Simulation summary

## TiIr in P4/mmm
PET-OMat-S (machine-learned potential) results
average volume per atom: 15.1 A^3/atom
expt.: volume 14.74 Å³/atom (diffraction)

## rhombohedral Ag2O in No. 166
r2SCAN+D3(BJ) results
average DOS within approximately ±0.2 eV of the Fermi level: 0.671 states/eV per atom

## tetragonal MoB in No. 141
PET-OMat-S (machine-learned potential) results
formation energy: -0.50 eV atom⁻¹
expt.: formation enthalpy -104 kJ/mol (at 298 K)

## alpha-NbO2 in I41/a
PET-MAD-S 1.6 (machine-learned potential) results
average volume per atom: 11.7 A^3/atom
expt.: volume 11.68 Å³/atom (diffraction)

## monoclinic Ga5NPAs3 in No. 8
GGA-PBEsol results
min. optical phonon freq. at Γ (imag. as negative): 65.66 1/cm

## orthorhombic Mn3Cu in No. 59, -1.5% uniaxial strain along [001]
GGA-PBEsol results
remark: doubtful
average DOS within approximately ±0.2 eV of the Fermi level: 1.058 states/eV per atom
spin polarization near EF: 14.39 %
maximum site-projected spin moment: 1.043 μ_B
ΔE vs. the undeformed cell: 5.368 meV/atom
uniaxial stress (tension positive): -6.555 GPa

## orthorhombic C2N2Te3 in No. 62, at 2 GPa
r2SCAN+rVV10 results
average volume per atom: 22.7 A^3/atom

## FeMn2Te4 in C2/m
GGA-PBEsol results
magnetization M: 1.08 μ_B/atom

## Rb2LiGaF6 in Fm-3m
DD-r2SCANH results
calculated E_gap: 12.30 eV

## MnFeHfSi2 in I-4m2
DFT-LDA results
average volume per atom: 13.2 A^3/atom

## Ir2CoPdSi2 in P3m1
GGA-PBEsol results
average volume per atom: 12.9 A^3/atom

## triclinic Cd2Ga2Sn3 in No. 1
HSE12 results
calculated E_gap: 0.00 eV

## spinel CdAl2O4 in No. 227, at 4 GPa
GGA-PBEsol results
average volume per atom: 10.3 A^3/atom

## triclinic MgY2Zn2Cd2 in No. 2, P-1 order with 43% unlike pairs
PET-OMat-S (machine-learned potential) results
average volume per atom: 22.6 A^3/atom

## MnTe2 in C2/m
rev-vdW-DF2 results
average volume per atom: 25.1 A^3/atom
expt.: MnTe2 (Pa-3): volume 27.89 Å³/atom (diffraction)

## Ni5AuIn2 in I4/mmm
AM05 results
average volume per atom: 13.4 A^3/atom

## trigonal B6P2AsSb3 in No. 156
r2SCAN0 results
calculated Eg (direct): 2.004 eV

## tetragonal NpAsTe in No. 129, +3% uniaxial strain along [001]
GGA-PBEsol results
average strain perpendicular to the loading direction: -0.891 %

## InSb in Cmcm
HSE results
average DOS within approximately ±0.4 eV of the Fermi level: 0.322 states/eV per atom

## orthorhombic LaAuZn in No. 62
PET-OMAD-S (machine-learned potential) results
remark: doubtful: it relaxed to a cell whose proportions differ from the given one's by over 8%
Debye temperature from elastic wave velocities: 152.0 K

## trigonal MoSeTe in No. 156, on the lattice of MnSeTe
TASK results
average DOS within approximately ±0.2 eV of the Fermi level: 0.419 states/eV per atom
average Fermi velocity: 1.996 10⁵ m/s

## tetragonal Na2CdSiSe4 in No. 121
GGA-PBEsol results
median optical transition energy: 5.253 eV

## orthorhombic AuSi2 in No. 61, +4.5% shear strain between [100] and [001]
GGA-PBEsol results
ΔE vs. the undeformed cell: 5.504 meV/atom
shear stress τ: 2.271 GPa

## monoclinic Ba2Bi2O7 in No. 12
r2SCAN-L results
calculated E_gap: 1.23 eV

## monoclinic ZrTi2Nb6 in No. 12
HISS results
average volume per atom: 18.3 A^3/atom

## monoclinic Y3Sc3AsSe5 in No. 8
PET-MAD-S 1.6 (machine-learned potential) results
remark: without LO-TO splitting
maximum zone-center phonon frequency (no LO-TO splitting): 246 1/cm

## Mg4NiPdGe2 in P-6m2
SG4 results
average volume per atom: 16.9 A^3/atom

## tetragonal TiTe3 in No. 123
SevenNet-l3i5 (machine-learned potential) results
average volume per atom: 27.4 A^3/atom

## rhombohedral Hf2MoS6 in No. 148, at 2 GPa
PBEsol+DMFT results
highest long-lived on-site d-electron moment in the paramagnetic (PM) phase: 1.367 μ_B
largest unscreened (instantaneous) d-shell local moment: 2.148 μ_B

## tetragonal V5Ru4Pt in No. 123
BEEF-vdW results
average DOS within approximately ±0.2 eV of the Fermi level: 1.423 states/eV per atom
spin polarization near EF: 43.95 %
maximum site-projected spin moment: 1.121 μ_B

## tetragonal PrSeCl in No. 129
PBEsol+D3(BJ) results
maximum site-projected spin moment: 2.320 μ_B

## D024 TiPt3 in No. 194, +1% biaxial strain in the (0001) plane
r²SCAN results
calculated E_gap: 0.00 eV